Formula & Symmetry & Case & Theory & Estimated Stokes shift for trivalent cerium [eV] & est. emission FWHM per band (Ce³⁺ doublet, 300 K) [meV] \\
\hline
rhombohedral La1 O3 Y1 & R$\bar{3}$, No. 148 & site: La1 & an estimate of Ce³⁺'s light (PBEsol ΔSCF and a learned potential's force constants) & 0.44 & 286 \\
monoclinic Cs2 Lu1 S8 Si2 Y1 & P2$_1$, No. 4 & - & an estimate of Ce³⁺'s light (PBEsol ΔSCF and a learned potential's force constants) & 0.31 & 218 \\